Calculated properties

MgCdZn3S5 [R3m], -1% uniaxial strain along [1-100] | r2SCAN | computed band gap 2.2 eV
S1 Sn1 [P3m1], ε_biax = -0.75% in the (0001) plane | r2SCAN+rVV10 | computed smallest direct gap 1.711 eV [observed: unstrained S1 Sn1 (orthorhombic, Pnma): smallest direct gap = 1.3 eV]
C1 N1 [Pnnm], +1% [010] uniaxial strain | B3LYP (remark: without LO-TO splitting) | top optical phonon 1357 cm⁻¹ [observed: unstrained C1 N1 (Pbca): highest zone-centre phonon = 2340 cm⁻¹ (20 K, Raman spectroscopy)]
Ge1 In1 Mg2 Sr1 [I4mm] | LDA (VWN) | density of states within about 0.2 eV of the Fermi level 0.281 states/eV per atom
Ca2 Ga1 Sr1 [P4mm] | HSE06 | energy of formation -0.2 eV per atom
Cs1 K2 O8 P2 Sc1 [P3̄m1] | vdW-DF3-opt1 | computed band gap 4.2 eV
As2 Ni2 Ti1 [P3̄m1] | r2SCAN | volume 15 Å³ per atom
rock-salt TiN, ε_biax = +1% in the (001) plane | GFN1-xTB (tight binding) | volume 9 Å³ per atom [observed: unstrained TiN (Fm-3m): volume = 9.51 Å³/atom (diffraction)]
Bi3 Sb1 Se6 [Pm] | r2SCAN+D3(BJ) | hole mass (harmonic mean over directions) 0.285 m_e | highest zone-centre vibration of the computed cell 192.8 cm⁻¹ | energy of mixing from Bi2Se3 and Sb2Se3 in the R-3m structure 0.722 meV/atom
Ag2 B1 [Immm] | PET-MAD-S 1.6 (machine-learned potential) | elastic Debye temperature 220.3 K
MgHgSe2 [P-4m2], +3.6% biaxial strain in the (001) plane, other dimensions held | PET-OMat-S (machine-learned potential) | lowest optical phonon at the zone centre (negative if imaginary) 42.91 cm⁻¹
Bi2 O3 [P4̄2₁c] | PBEsol | volume 17 Å³ per atom [observed: volume = 16.88 Å³/atom (diffraction)]
ordered Mg₀.₅Hg₀.₅Se₀.₅Te₀.₅ [R3m] | r2SCAN | energy of formation -0.7 eV per atom
Ag1 Au2 K1 Se2 [C2/m] | optB88-vdW | computed smallest direct gap 1.738 eV
C1 Si1 Sn1 [P3̄m1], +1.5% [11̄00] uniaxial strain | SOGGA | density of states within about 0.2 eV of the Fermi level 0.138 states/eV per atom | energy relative to the unstrained cell 1.947 meV/atom | uniaxial stress, positive in tension 2.495 GPa
As1 B4 N3 [P3m1], ε_biax = +1.2% in the (0001) plane | PBEsol (remark: doubtful) | energy relative to the unstrained cell 0.697 meV/atom